DFT results

At the HSE06 level, a (001) film of Y2O3 (about 13 Å thick, with Sc for the outermost Y) shows an electron affinity of 1.44 eV.
At the MACE-MPA-0 (machine-learned potential) level, BaSrRhO3 in C2/m shows a formation enthalpy of -2.11 eV/atom.
According to r2SCAN+rVV10, Sc3RhAu2 in P4/mmm has a DOS near EF (about ±0.4 eV) of 0.620 states/eV per atom.
At the HSE06+D3 level, substitutional Sn on the As site in AsOF in Pna2_1 (sublattice concentration 1/8) (remark: doubtful: two programs disagree under rVV10) shows a unit-cell edge length a of 6.204 Å and a lattice parameter b of 7.543 Å.
At the WC level, Ga5AlP2As4 in P3m1 shows a theoretical largest spacing between adjacent energy levels near the Fermi level of 0.715 eV and a theoretical energy separation between the highest filled and lowest empty states of 0.715 eV.
At the HSE06 level, FeRu5Sn6 in C2/m (remark: doubtful: it includes the strain energy of another functional's geometry) shows a formation energy referenced to the P6/mmm phases of FeSn and RuSn of -87.85 meV per atom.
At the SCAN+rVV10 level, the Sr2Pd(100) surface in I4/mcm (d_slab = 14.9 Å) (remark: doubtful: it includes the strain energy of another functional's geometry) shows an E_surf of 0.44 J/m².
At the HSE12s level, a neutral Sb interstitial in Al6As5Sb in R3 (48-atom cell) shows a theoretical largest spacing between adjacent energy levels near the Fermi level of 0.762 eV, a theoretical energy separation between the highest filled and lowest empty states of 0.579 eV, a net spin magnetic moment per cell of 1 μB and a maximum local spin moment of 0.308 μB.
According to PBEsol, substitutional Bi on the Te site in CdGa2Se2Te2 in C2 (sublattice concentration 1/10) has a theoretical energy separation between the highest filled and lowest empty states of 0.000 eV.
At the evGW0@r2SCAN level, Cu substituting for Mo in ZrMo2O8 in P-3m1 (16.7% Cu) shows a theoretical largest spacing between adjacent energy levels near the Fermi level of 2.121 eV and a theoretical energy separation between the highest filled and lowest empty states of 1.344 eV.
At the HISS+SOC level, the Rb4Au2O(010) surface in C2/m (d_slab = 6.5 Å) shows a theoretical lowest direct bandgap of 2.049 eV.
According to r2SCAN+SOC, AuCu2 in I4/mmm (remark: doubtful: it includes the strain energy of another functional's geometry) has a formation enthalpy of -0.03 eV/atom.
At the PBEsol level, a (110) thin film of MgAgBi (≈12 Å thick, Ag → Hg substitution at the outermost Ag sites) shows a work function φ of 4.23 eV.
According to rev-vdW-DF2, a two-dimensional structure of N2SI2 in P2_1/c (N = 2 layers) has a mh* (harmonic average over directions) of 0.738 m₀.
At the PBEsol level, the Ga2Al2N3P(11-20) surface in R3m (d_slab = 4.9 Å) shows an E_surf of 1.30 J/m².
At the PBEsol level, the neutral C interstitial in LaZnRhGe2 in I-4m2 (25-atom supercell, elemental reference states) shows an E_f of 2.76 eV.
At the r2SCAN level, the Ta3WMo8(001) surface in Immm (d_slab = 4.8 Å) shows a work function φ of 3.93 eV.
According to LDA, substitutional As on the S site (2-fold site) in NaBS2 in R-3c (sublattice concentration 1/24) (remark: doubtful: it includes the strain energy of another functional's geometry) has an energy of substitution of 3.01 eV.
According to mBJ, sillimanite (Al2SiO5) in Pnma has a theoretical largest spacing between adjacent energy levels near the Fermi level of 7.279 eV and a theoretical energy separation between the highest filled and lowest empty states of 7.279 eV. In the lab, it shows a band gap of 9.1 eV (single crystal, XPS valence edge plus core-level electron energy loss onset).
According to r2SCAN, ordered Ga0.25Al0.75N in P2_1 has a unit-cell edge length a of 5.412 Å, a lattice parameter b of 5.037 Å and a cell length c of 6.248 Å.
At the r2SCAN level, Pt3Au2Cu4 in C2/m shows a DOS near EF (about ±0.2 eV) of 0.373 states/eV per atom.
According to r2SCAN, a neutral O-site vacancy (site 4 of 4) in W2ReO9 in Cmmm (supercell size: 24 atoms) has a mean outward NN displacement Δr around the defect of 0.084 Å and a maximum atomic displacement in the host lattice of 0.236 Å.
At the r2SCAN level, a neutral Sn-site vacancy in Pd3Sn in I4/mmm (supercell size: 32 atoms) shows a mean outward NN displacement Δr around the defect of -0.039 Å and a maximum atomic displacement in the host lattice of 0.065 Å.
At the r2SCAN+rVV10 level, a neutral Zr-site vacancy (15-fold site) in Zr10NiSnSb4 in C2 (supercell size: 32 atoms) shows a DOS near EF (about ±0.4 eV) of 0.831 states/eV per atom.